Simulation summary

MgY₂Ge₂ (space group P4/mbm), +3% biaxial strain in the (100) plane | LDA | density of states N(E) averaged over approximately E_F ± 0.2 eV: 0.310 states/eV per atom | E_strain: 18.41 meV per atom | half-trace of the in-plane stress tensor (compression negative): 4.379 GPa
Ga₂SeS (space group P3m1) | PBE0@PBE | computed electronic band gap: 2.45 eV
LuScAl2O6 (space group P4/mmm) | PBE | atomic volume: 9.8 A^3/atom
Pd₂CoPtGe₄ (space group Pm) | PBEsol | ΔE_f: -0.46 eV atom⁻¹
AuAg₂Sn (space group Fm3̄m) | PET-MAD-S 1.6 (machine-learned potential) | minimum optical phonon frequency ω_min at the Γ point (imaginary modes negative): 72.46 cm⁻¹
LuTaO₄ (lutetium tantalate) (space group Pmn2₁) | PBEsol | length of lattice vector a: 3.966 Å | length of lattice vector b: 6.472 Å | unit-cell parameter c: 9.797 Å | density ρ: 5.545 g cm⁻³ | mean nearest-neighbour (NN) spacing: 1.929 Å; vs experiment: LuTaO4 (phase not stated): density 9.75 g/cm³
CdP₄ (cadmium tetraphosphide) (space group P2₁/c) | PBEsol | atomic volume: 20.1 A^3/atom; vs experiment: volume 20.67 Å³/atom (diffraction)
Cu₂SeTe (space group P6̄m2), +0.8% uniaxial strain along [0001] | r2SCAN | density of states N(E) averaged over approximately E_F ± 0.2 eV: 0.579 states/eV per atom | average band velocity magnitude at E_F: 6.252 10⁵ m/s | E_strain: 0.182 meV per atom | applied uniaxial stress (σ > 0 for tension): 0.290 GPa